First-principles data

| Compound | Symmetry | System | Functional | Remark | Highest phonon wavenumber at q = 0 (without LO–TO splitting) [cm^-1] | measured |
|---|---|---|---|---|---|---|
| chalcopyrite GaAlN2 | - | - | DFT (r2SCAN) | without LO-TO splitting | 730 | - |
| Cd3 Se1 Sn2 Te4 | I4mm, no. 107 | in the unit cell of Pb3Sn2SeTe4 | PET-OMAD-S (machine-learned potential) | doubtful: a control may not isolate what it is meant to, or may not be quite as described; without LO-TO splitting | 149 | - |
| Mg4 Se3 Te1 | Pm-3m, no. 221 | ε_biax = -2% in the (111) plane | DFT (r2SCAN) | without LO-TO splitting | 288 | - |
| Hf2 O7 Pb2 Sr1 | I4/mmm, no. 139 | - | hybrid DFT (HSE06) | without LO-TO splitting | 749 | - |
| In2AlAs2Sb | I-4m2 | at 3 GPa | DFT (PBEsol) | without LO-TO splitting | 339 | - |
| Co1 Mo1 Nb2 | P4/mmm, no. 123 | ε_[001] = +3.6%, uniaxial | SevenNet-l3i5 (machine-learned potential) | without LO-TO splitting | 209 | - |
| Hf1 S2 | R-3m, no. 166 | at a pressure of 1 GPa | HSE06+D3 | without LO-TO splitting | 342 | Hf1 S2 (P-3m1) at ambient pressure: highest zone-centre phonon 338 cm⁻¹ (Raman at room temperature) |
| Al1 V1 Zn2 | P4/mmm, no. 123 | in the unit cell of NbZn2Al | hybrid DFT (HSE06) | without LO-TO splitting | 278 | - |
| C1 Mg1 N2 | R-3m, no. 166 | ε_[11-20] = -3%, uniaxial | DFT (r2SCAN) | without LO-TO splitting | 2188 | - |
| Al1 As1 Ga2 P2 | P-3m1, no. 164 | - | SG4 | without LO-TO splitting | 285 | - |
| Al1 In5 Sb6 | R3, no. 146 | - | DFT (r2SCAN) | without LO-TO splitting | 289 | - |
| Au2 Mg1 Sr1 Zn2 | P-3m1, no. 164 | - | PET-OMat-S (machine-learned potential) | without LO-TO splitting | 200 | - |
| Cu2 Ir1 | P-3m1, no. 164 | - | HISS | without LO-TO splitting | 240 | - |
| Hf2 Pt1 S6 | P-3m1, no. 164 | ε_[11-20] = +2%, uniaxial | MACE-MPA-0+D3(BJ) (machine-learned potential) | without LO-TO splitting | 333 | - |
| Al6MoWCo4 | I4/mmm | on the lattice of Ti6MoWCo4 | DFT (PBEsol) | without LO-TO splitting | 397 | - |
| Sc3O4Br | P4/mmm | - | MACE-MPA-0 (machine-learned potential) | without LO-TO splitting | 578 | - |